Compound & Space group & Case & Theory & Remark & Atomic volume [Å³/atom] & experiment \\
\hline
hollandite TiO2 & I4/m & - & rigid-ion Morse (force field) & - & 13 & TiO2 (P42/mnm): volume = 10.39 Å³/atom (diffraction) \\
Ta3P5 & Cmcm & +1.5% (010) biaxial strain & TM & doubtful: this method may have relaxed the cell to another structure than the given one & 17 & - \\
Ag2CuAl & Pmmm & - & LDA & - & 14 & - \\
InAl2AsBi2 & P3m1 & - & LDA & - & 30 & - \\
Lu3HfPd4 & Cm & +0.8% strain applied along the [001] axis & r²SCAN & - & 20 & - \\
TiRu2Sb & P4/mmm & - & MS2 & - & 15 & - \\
ordered V3Ge0.5Si0.5 & Pm-3 & - & GGA-PBEsol & - & 13 & - \\
MgPt2Ni & Cmmm & - & r²SCAN & - & 14 & - \\